First-principles data

crystal; space group; measured; theory; atomic volume [Å3/atom]
ZnBeSiO₄; R3, #146; -; r2SCAN meta-GGA; 10.4
LaRu₃B₂ (lanthanum ruthenium boride); P6/mmm, #191; volume 13.63 Å³/atom (diffraction); revTPSS; 13.4
PbSb2O6-type CaSb₂O₆; P-31m, #162; volume 13.27 Å³/atom (294 K, diffraction); r2SCAN meta-GGA; 13.4
CaGe2B6; R3m; -; r2SCAN meta-GGA; 13.4
Y₃Si₆N₁₁; P4bm, #100; -; r2SCAN meta-GGA; 11.9
LaSiAsPH; Pca21; -; r2SCAN meta-GGA; 19.7
Li₂B (lithium boride); Cmcm, #63; -; rev-vdW-DF2; 13.8
InS (indium sulfide); R-3m, #166; InS (Pnnm): volume 23.29 Å³/atom (diffraction); r2SCAN+rVV10; 26.4
NaCoPtO₄ (sodium cobalt platinum oxide); Pmmn, #59; -; r2SCAN meta-GGA; 11.9
Ni₂AlB₂ (nickel aluminum boride); Cmmm, #65; -; r2SCAN meta-GGA; 9.1
LiCuFeSnS₄; I-4, #82; -; r2SCAN meta-GGA; 20.5
ZnBeGe2N4; I-4; -; r2SCAN meta-GGA; 10.2